Simulation summary

With ωB97M-V//ωB97X-D3(BJ), we obtain for the product complex for C6H5NH2 + Si(OCH3)(OSiH3)3 → Si(OH)(OSiH3)3 + C6H5NHCH3 in the gas phase (singlet; second reactant: a molecular model of a methoxy group; surface modeled: silica) (remark: not checked against measurements) an enthalpy at 298 K relative to the separated reactants of -70.3 kJ/mol.

Calculations on the reaction Mg-O + H2O → Mg-OH + H-O of one molecule with one Mg-O bond in vitreous MgSiO3 (at one 1.99 Å bond picked as typical, with the attacked Mg bonded to 5 O, and the leaving O to 1 Si and 2 Mg at angles of 121° and 145° to the bond) with transition-state theory on r²SCAN+rVV10 (remark: not checked against measurements; a learned potential made the glass; other bonds change too; the search is unsure in glasses with a metal; rough, as the saddle's unstable mode wasn't resolved; the attacked bond doesn't fully break; the product is barely a minimum; no tunnelling or back reaction) yield a log10 of the rate per bond in s⁻¹ (in equilibrium with the gas at 1 bar, 400 °C) of 0.7 and a log10 of the rate per bond in s⁻¹ (in equilibrium with the gas at 1 bar, 900 °C) of 2.5.

Calculations on the reaction O-H* + Ru(tmm)(CO)3 → O-Ru(CO)3(tmm·H)* (Ru(tmm)(CO)3 = tricarbonyl(trimethylenemethane)ruthenium) at a full inhibitor layer of (dimethylamino)trimethylsilane (bound by SiMe3(NMe2) + H* → SiC3H9* + C2H7N; 2.5 per nm²), less one molecule per cell, on amorphous-like RuO2 layer on Ru(0001) with 3.8 surface OH per nm² (modelling Ru's native oxide) (1.57 nm² cell) with rev-vdW-DF2//r²SCAN+rVV10 (remark: not checked against measurements; its electronic state is in doubt; one patch of a glass that a learned potential made; other bonds change too) yield a transition-state energy (relative to the separated reactants) of 0.90 eV, an activation barrier (from the adsorbed state) of 1.09 eV, a shift of the transition-state energy by the inhibitor (inhibited less uninhibited surface, each at its best site) of 0.80 eV and a reaction energy (from the separated reactants to the adsorbed products) of 0.18 eV.

With DFT (r2SCAN), we obtain for an unsupported 1.07-nm-thick nanosheet with (100) faces, made of Cu [#225] (6 atomic layers) (remark: not checked against measurements) an excess energy over the bulk crystal (0 K) of 0.227 eV/atom and an excess energy per nominal surface area (0 K) of 1.71 J/m².

Calculations on the etch step (*Ge)(*GeH)2GeF + HF(g) → (*Ge)(*GeH)GeF2 + *GeH2 (HF breaking the Ge-Ge chain bond) on H-terminated Ge(110) (one H per surface Ge atom) (1.36 nm² cell) with r²SCAN+rVV10 (remark: not checked against measurements) yield an adsorption energy before reaction (negative if bound) of -0.45 eV and a reaction energy (from the separated reactants to the product) of 0.36 eV.

With r²SCAN + T-matrix and Boltzmann transport, we obtain for the point defect O_C in 4H-SiC [#186] (4H polytype, hexagonal (h) C site, neutral, O relaxed off the site, 1e20 defects/cm³) (remark: this method missed its lab check; rough, as a distortion around the defect is nearly unstable) a lattice thermal conductivity at 300 K (perpendicular to c) of 116 W/(m K) and a lattice thermal conductivity at 300 K (along c) of 115 W/(m K).

Calculations on a surface Al atom (bonded to 6 Ru and 4 Al, and to O of the adsorbate; level with the adsorbate-free surface's top heavy atom) beside intact adsorbed acetylacetone (enol) on clean RuAl(110) (coverage 1.00 per nm²) with r²SCAN ΔSCF on r²SCAN+rVV10 geometries (remark: its lab check passed, but had no case like this; its calibration, in a metal, may not carry over) yield a core-level Al 2p3/2 binding energy (from the Fermi level, calibrated to one measured line) of 72.27 eV.

Calculations on V_O + H near the interface of a-Al2O3 on a-InGaZn4O7 (2.2 Å into the amorphous InGaZn4O7 from interface 1) with HISS (remark: one site in one model; a metastable level in HSE06; the glass itself may hold the carrier; the passivant doesn't stay bonded at the defect; includes a wider rearrangement of the stack; its depth differs with its charge; the same calculation in HSE06 missed its lab check) yield a transition level above valence band of amorphous InGaZn4O7 (+3/+2) of 2.77 eV.

With ωB97M-V//ωB97X-D3(BJ), we obtain for the gas-phase protolysis Ir(acac)(CO)2 + HI → IrI(CO)2 + Hacac (Hacac: acetylacetone (enol), acac: acetylacetonate) a Eckart tunneling factor at the highest transition state (100 °C) of 1, a Eckart tunneling factor at the highest transition state (200 °C) of 1, a Eckart tunneling factor at the highest transition state (300 °C) of 1 and a Eckart tunneling factor at the highest transition state (400 °C) of 1.

With DFT (r2SCAN), we obtain for TiSi2 [#70] (C54 structure, axes b < a < c, in compression along [010], other stresses relaxed) a distance between the Si-Si neighbours that the load stretches most (at 0% compressive strain) of 2.678 Å, a distance between the Si-Si neighbours that the load stretches most (at 0.8% compressive strain) of 2.677 Å, a distance between the Si-Si neighbours that the load stretches most (at 2% compressive strain) of 2.675 Å, a distance between the Si-Si neighbours that the load stretches most (at 4% compressive strain) of 2.677 Å, a distance between the Si-Si neighbours that the load stretches most (at 6% compressive strain) of 2.685 Å and a distance between the Si-Si neighbours that the load stretches most (at 8% compressive strain) of 2.706 Å.

With LAK on r²SCAN geometries, we obtain for an O atom (bonded to 4 In at 2.15 to 2.27 Å) in In-Ga-Zn oxide (amorphous, 2:1:1 metal atomic ratio) (defect-free, quenched sample 3) (remark: such values missed their lab check; a learned potential made the glass; the sign means little, as η is near 1) a quadrupole coupling C_Q of ¹⁷O of -1.70 MHz.

Calculations on tetragonal (P42/nmc) Hf0.5Zr0.5O2 doped with 6.25 at.% Ti (cation basis) (clamped to the polar phase's (001) plane at -1% biaxial strain, in its own lowest orientation, one quasi-random Hf15Zr15Ti2O64 cell) with r²SCAN+rVV10 yield a volume per cation site of 32.80 Å³ and a mean in-plane stress (positive if tensile) of -5.1 GPa.

Calculations on a Ga atom (bonded to 4 O; 3.62 Å from the defect) at interstitial H (charge +1; as a hydroxyl; nearest metals Zn at 2.4 Å, Zn at 2.4 Å, Zn at 2.6 Å, Zn at 2.8 Å and Zn at 2.8 Å) in amorphous Ga-Zn-O with Ga:Zn = 1:5 with DFT (r2SCAN) (remark: such values missed their lab check; a learned potential made the glass; includes a lasting rearrangement of the glass) yield a quadrupole coupling C_Q of ⁷¹Ga of 18.7 MHz and a field-gradient asymmetry η of 0.53.

With rev-vdW-DF2, we obtain for CoO [#160] (remark: has imaginary modes; open d shells are described poorly without a U) a volume of 11 Å³/atom. As measured, CoO (Fm-3m) has a volume of 9.65 Å³/atom (diffraction).

Calculations on Hf(MeCp)2Me(OMe) adsorbed on bare Mo(110) (coverage 0.65 per nm², intact) with rev-vdW-DF2 (remark: partly dissociated, with a bond stretched by over 18%; at best metastable, as a reacted form is lower in r2SCAN+rVV10) yield a shortest bond from adsorbate Hf to surface Mo of 3.02 Å.

With r²SCAN on r²SCAN+rVV10 geometries, we obtain for a C atom (bonded to 2 H and C, and to Ir of the surface; one of 2 alike) of intact adsorbed C2H4 on Ir(111), with a quarter layer of O in fcc hollows (2×2) (coverage 0.98 per nm²) a Bader charge of C (ground state) of -0.15 e, a Bader charge of C (with the core hole, counting its charge) of -1.19 e and an adsorbate's gain of Bader electrons with the core hole (which overstates the charge transfer) of 0.73.

With DFT (LDA), we obtain for HfO2:Sr (Pca2₁, 3.12% cation-site substitution, 1.56% of O sites vacant for charge balance) ((001) film at +2% biaxial strain, one quasi-random Hf31SrO63 cell) (remark: not checked against measurements) a lattice constant a of 5.297 Å, a lattice constant b of 5.082 Å and a lattice constant c of 4.956 Å.

With HSE06 (relaxed in HSE06), we obtain for the N_O defect in a-In-Zn-O (In/Zn = 1/1) (at an O site originally bonded to Zn at 1.92 Å, Zn at 1.96 Å, Zn at 2.04 Å, In at 2.21 Å, Fermi level at the conduction band minimum, against ½N2 and ½O2) (remark: a learned potential made the glass; not checked against measurements, and a related check on crystals missed; one site in one model; includes a lasting rearrangement of the glass) a formation energy (charge +1) of 4.53 eV.

With DFT (PBEsol), we obtain for Si-doped polar orthorhombic Hf0.5Zr0.5O2 (Pca2₁) with Si on 9.38% of cation sites (stress-free, one quasi-random Zr15Hf14Si3O64 cell, single domain, axis 1 the long one and 3 along the polarization as counted from fluorite) (remark: not checked against measurements; uncertain, as one strain is very soft) a piezoelectric constant d31 of -11.5 pm/V, a piezoelectric constant d32 of -1.6 pm/V, a piezoelectric constant d15 of -22.5 pm/V and a piezoelectric constant d24 of 19.7 pm/V.

With rev-vdW-DF2, we obtain for cyclic CCHCHCHCH adsorbed on the Ru(0001) surface a net Bader charge on the adsorbate of -0.54 e, a work function change on adsorption (one adsorbate per 1.02 nm²) of -0.64 eV and a highest harmonic wavenumber of the adsorbate of 3113 cm-1.

With HSE06 on r²SCAN geometries, we obtain for an O atom (bonded to 2 In and 1 Ga; 3.34 Å from the defect) at interstitial H (charge -1; as a hydroxyl; nearest metals Ga at 2.4 Å, Zn at 2.5 Å, Ga at 2.7 Å, In at 2.9 Å and Zn at 3.0 Å) in a-InGaZnO4 at a low density of 5.53 g/cm³ (remark: such values missed their lab check; a learned potential made the glass; metals trap two of the electrons, and in HSE06 such forms are almost never as stable as charge +1; includes a lasting rearrangement of the glass) a quadrupole coupling C_Q of ¹⁷O of 4.79 MHz.

With HISS, we obtain for the F_O defect in a-In-Ga-O (In/Ga = 2/1) (at an O site originally bonded to Ga at 1.83 Å, In at 2.03 Å, In at 2.11 Å) (remark: a learned potential made the glass; not checked against measurements; one site in one model; the ion has left its site, so it's more like an interstitial near a neutral vacancy) a transition level below conduction band (+1/-1) of -0.64 eV.

Calculations on the initial uptake of tricarbonyl(trimethylenemethane)ruthenium after the inhibitor acetylacetone (enol) (100 Pa; a full layer wherever it stays) on uncovered Ru(0001) compared with hydroxyl-covered monoclinic ZrO2(-111), bridging OH density 4.5 nm⁻² (precursor at 10 Pa) with transition-state theory on optB88-vdW//r²SCAN+rVV10 (no better than guessing on published processes) (remark: r2SCAN+rVV10 missed its lab check on sticking probabilities; first steps on ideal surfaces, not a film's selectivity; this approach missed its lab check on selectivity; uptake on Ru(0001) is rough; uptake on ZrO2 may be too low) yield a log10 of the uptake rate on Ru(0001) over that on ZrO2 (150 °C) of 29.7, a log10 of the uptake rate on Ru(0001) over that on ZrO2 (250 °C) of 23.9 and a log10 of the uptake rate on Ru(0001) over that on ZrO2 (350 °C) of 20.1.

With r²SCAN+rVV10//rev-vdW-DF2, we obtain for the transfer of one nitrogen atom from adsorbed HCN to the Mo/N-terminated β-Mo2N(001) surface to leave adsorbed CH (remark: the same calculation in rev-vdW-DF2 missed its lab check) an activation barrier from the adsorbed reactant of 1.78 eV and an energy of the transition state relative to the gas-phase reactant of -0.78 eV.

Calculations on an O atom (bonded to 2 Ga and 1 Zn; to 1 In and 2 Ga without the defect; 1.88 Å from the defect) at interstitial H (charge -1; as a hydroxyl; nearest metals Zn at 2.2 Å, In at 2.5 Å, In at 2.7 Å, Ga at 3.3 Å and Ga at 3.3 Å) in amorphous In-Ga-Zn oxide (In:Ga:Zn = 3:1:2) with DFT (r2SCAN) (remark: such values missed their lab check; a learned potential made the glass; the structure isn't a minimum in HSE06; it may ionize in a larger cell; metals trap two of the electrons, and in HSE06 such forms are almost never as stable as charge +1; includes a lasting rearrangement of the glass) yield a quadrupole coupling C_Q of ¹⁷O of 4.19 MHz and a field-gradient asymmetry η of 0.28.

With RPBE//rev-vdW-DF2, we obtain for the reaction cyclo[CH2CHCHCHCHCH]* → C6H6* + H* on Si-terminated TiSi(210) (axes b < c < a) (remark: not checked against measurements) a reaction energy (each species adsorbed separately) of -0.89 eV.

With optB88-vdW//rev-vdW-DF2, we obtain for CCO adsorbed on Rh(111) (remark: the same calculation in rev-vdW-DF2 missed its lab check) a formation energy (against CH4(g), H2O(g) and H2(g)) of 2.76 eV.

With HSE06 on r²SCAN+rVV10 geometries, we obtain for a 4-layer stack of H-MoTe2 in AbA BcB AbA BcB stacking (sites lettered from the bottom, anions in capitals, in an applied vertical field D/ε0, positive upward, atoms held fixed) (remark: not checked against measurements) an out-of-plane electronic polarizability per area over ε0 (slope of the potential step against the field) of 25.01 Å.

Calculations on a Zn atom (bonded to 4 O; 2.40 Å from the defect) at interstitial H (charge -1; as a hydroxyl; nearest metals Zn at 2.4 Å, In at 2.6 Å, In at 2.8 Å, In at 2.9 Å and In at 3.1 Å) in amorphous In-Ga-Zn oxide (In:Ga:Zn = 5:1:6) with DFT (r2SCAN) (remark: such values missed their lab check; a learned potential made the glass; metals trap two of the electrons, and in HSE06 such forms are almost never as stable as charge +1; includes a lasting rearrangement of the glass) yield a quadrupole coupling C_Q of ⁶⁷Zn of -19.1 MHz and a field-gradient asymmetry η of 0.18.

Calculations on the intermediate in the aqueous cleavage of the Si-O bond of Si(CH3)3-OSi(OH)3 (a cluster model of a silylated oxide or low-k film) by HO2⁻ (keeping its O-O bond) (3 further explicit waters, etchant at 1 mol/L, associative path; at this point: adduct) with B3LYP-D4/C-PCM yield a Si-O distance (bond to the leaving group) of 1.881 Å.

With r²SCAN on r²SCAN+rVV10 geometries, we obtain for a surface Co atom (bonded to 9 Co, and to 2 C and Ru of the adsorbate; level with the adsorbate-free surface's top heavy atom) beside the adsorbed product of the step Ru(dmbd)(CO)3 → Ru(dmbd)(CO)2* + CO* (dmbd = 2,3-dimethylbutadiene) on Co(0001) (clean surface) (coverage 1.19 per nm²) (remark: the product may have lower forms) a Bader charge of Co (ground state) of 0.13 e, a Bader charge of Co (with the core hole, counting its charge) of 0.02 e, a local spin moment of Co (ground state) of 1.64 μB and a local spin moment of Co (with the core hole) of 0.36 μB.

With DFT (r2SCAN), we obtain for the Σ59 (7-13)[11-2] symmetric tilt grain boundary in bcc W a shortest W-W distance of 2.45 Å.